DD-r²SCANH predicts that a boron dopant on a zinc site in BeZnS2 (space group I-42d, tetragonal) (1 in 8) has a calculated widest gap in the density of states around EF of 3.248 eV, a calculated ε(lowest unoccupied) − ε(highest occupied) of 0.000 eV and a largest single-site spin moment (m_max) of 0.232 Bohr magnetons.

PBEsol gives the (10-10) surface of La2Ir (space group P-3m1) (10.9 Å film) a work function Φ of 2.6 eV.

r2SCAN gives the RbMgSb(100) surface (space group P4/nmm) (12.1 Å thick) a CBM depth below vacuum of 2.3 eV.

PBEsol predicts that Ba4IrCuZn2 (space group P-6m2) has a near-Fermi-level density of states (DOS, window half-width ≈ 0.2 eV) of 0.675 states/eV per atom, an isotropic shear modulus μ (Hill approximation) of 7.02 GPa, an E_Hill of 18.80 GPa, a c11 of 47.03 GPa, a c12 of 27.24 GPa and a c13 of 7.03 GPa.

r²SCAN+rVV10 gives the CdHg2Zn2Se5(11-20) surface (space group R3m) (8.4 Å thick) a surface formation energy of 0.4 J/m2.

LDA gives Mo2Ru4CuAl (space group R-3m) a near-Fermi-level density of states (DOS, window half-width ≈ 0.2 eV) of 0.297 states/eV per atom.

rVV10 predicts that HfTiBr5I (space group Cm) has a near-Fermi-level density of states (DOS, window half-width ≈ 0.4 eV) of 0.430 states/eV per atom, a degree of spin polarisation around EF of 56.27 % and a largest single-site spin moment (m_max) of 0.715 Bohr magnetons.

PBEsol+DMFT gives Y2CoPdC (space group C2/m) a largest long-lived d-shell local moment in the paramagnetic state of 0.208 Bohr magnetons, a largest instantaneous d-shell magnetic moment of 1.480 Bohr magnetons and a quasiparticle mass enhancement of 1.214.

optB86b-vdW gives URhGa (space group P-62m) a near-Fermi-level density of states (DOS, window half-width ≈ 0.4 eV) of 1.644 states/eV per atom, a degree of spin polarisation around EF of 51.99 % and a largest single-site spin moment (m_max) of 1.665 Bohr magnetons.

HSE06 predicts that the CdZn2STe2(100) surface (space group I-4m2) (8.4 Å thick) has a mean NN distance of 2.508 Å, a separation of the film's two opposite outermost atomic planes of 6.945 Å and a minimum distance between any two atoms of 2.295 Å.

PBEsol gives an In_Fe center in edgarite (Nb3FeS6) (substitution level 1/4) a substitution energy E_sub of 0.2 eV.

HSE06 gives the Fe4RhPd4(110) surface (space group I4/mmm) (11.2 Å thick) a calculated VBM–CBM gap of 0.0 eV.

PBEsol predicts that Cd2OSe (space group I-42d) has a B0 of 74 GPa.

MACE-MPA-0 (machine-learned potential) gives Ag5Al2 (space group R-3m) an isotropic shear modulus μ (Hill approximation) of 25.26 GPa, an E_Hill of 68.35 GPa, a c11 of 110.0 GPa, a c12 of 63.79 GPa, a c13 of 52.63 GPa and a c33 of 141.2 GPa.

PET-OMat-S (machine-learned potential) predicts that a neutral V_Rh center (6-fold site) in La3Rh7Au2 (space group C2/m) (36 atoms per supercell, pure elements as reference) has a ΔEf of 1.9 eV.

DD-RSH-CAM gives a neutral Vac_O center (site 3 of 3) in Rb2LiVO4 (space group Cmc21) (32-atom supercell) (remark: doubtful) a calculated widest gap in the density of states around EF of 5.047 eV. As measured, Rb2LiVO4 (Cmc21) has an optical gap of 3.8 eV (at an unstated temperature, by diffuse reflectance, on a polycrystalline sample).